When KRh4Ga2Bi2 in P4/mmm is calculated with r2SCAN, the volume per atom is 20.8 Å3/atom.
When B2 TiRu is calculated with r2SCAN, the volume per atom is 14.4 Å3/atom. Experimentally, it has a volume of 14.47 Å³/atom (diffraction).